First-principles data

Zn4SiTe6 (space group C222), interstitial H / r²SCAN+rVV10, against HSE06's band edges / depth of the donor charge transition level from the CBM 0.94 eV / acceptor level above the VBM 0.90 eV / depth of the deepest CTL from the closest band edge 0.90 eV
ScHf10N12 (space group P3m1) / DFT (r2SCAN) / net magnetic moment μ 0.00 μB/atom
Be₂Al₃As₃I₄ (space group P4̄2₁m, No. 113) / r²SCAN+rVV10 / V/N 27.2 Å^3/atom
Cu₆ZnSn intermetallic (space group P6̄m2, No. 187) / DFT (r2SCAN) / mass density 9.05 g/cm^3 / signed distance to the hull of all other phases (positive above) 38 meV per atom / cohesive energy E_c 3.50 eV/atom / DOS(E_F) 0.33 per eV per atom
yttrium bismuth vanadium oxide YBiV₂O₈ (space group I4̄m2, No. 119) / DFT (r2SCAN) / mass density 5.29 g/cm^3 / signed distance to the hull of all other phases (positive above) 5 meV per atom / cohesive energy E_c 5.91 eV/atom
Pd/Pt(111) at +2% strain, 240 °C / RPBE / lowest swap energy with the first subsurface layer -0.02 eV / CO adsorption energy E_ads -1.55 eV
ScSeCl (space group Pmmn, No. 59) / r²SCAN+rVV10 / net magnetic moment μ 0.00 μB/atom
hole in corundum-structured Al₂O₃ under strains of 0% and −1.2% / our DFT code (PBEsol with a tuned U) / self-trapping energy E_ST 0.614 eV / barrier for a single hop 0.512 eV / photoionization energy of the trapped carrier 2.58 eV
zirconium copper silicide Zr₃Cu₄Si₄ (space group Immm, No. 71) / DFT (PBEsol) / ΔE_f -0.66 eV/atom
ytterbium silicide Yb₈Si₁₁ (space group Imm2, No. 44) / r²SCAN+rVV10 / net magnetic moment μ 0.00 μB/atom
CdS on Ga3InAs3Sb at −1.5% strain, anion first / VASP (LAK) (remark: positive if it keeps its carrier in the second material) / valence band offset (VBO) 1.29 eV / conduction band offset (CBO) 0.180 eV
Nb₂O₄BrCl (space group Pmn2₁, No. 31), (010) surface plane / r²SCAN+rVV10 / ionization energy (IE) calculated with a semilocal XC functional 7.81 eV / EA (semi-local DFT) 5.81 eV
BaHgO2 (space group R-3m), (01-12) surface / r²SCAN+rVV10 / E_surf 0.39 J/m²
rocksalt CoO / r²SCAN+U / V/N 9.7 Å^3/atom; vs observed: volume 9.71 Å³/atom (diffraction)
SiC: 4H-SiC with 1 Al and 2 C added, and 2 Si removed, in charge state −1, structure 0f422b / our DFT code (PBEsol) / ΔE vs. initial structure -4.18 eV
barium palladium hydride Ba₂Pd₂H (space group Amm2, No. 38), (001) surface plane / DFT (r2SCAN) / E_surf 0.37 J/m²